Computed values

With DFT (r2SCAN), we obtain for BiNbO4 (Cmc21) an orientationally averaged effective hole mass (harmonic average) of 1.503 m₀.
With r2SCAN+rVV10, we obtain for LaCu2InO4 (P-3m1) (+3% biaxial strain in the (0001) plane, other dimensions held) an E_strain of 19.27 meV/atom and a ⟨σ∥⟩ (tension positive) of 6.086 GPa.
With LAK, we obtain for TaMoSi4C6 (P3m1) a density of states within about 0.4 eV of the Fermi energy of 0.279 states/eV per atom.
Calculations on VSe (P63/mmc) (-2% uniaxial strain along [0001]) with hybrid DFT (HSE06) (remark: not the ground state) yield a cell volume per atom of 19.2 Å³/atom. In the lab, unstrained VSe (P63/mmc) shows a volume of 16.59 Å³/atom (diffraction).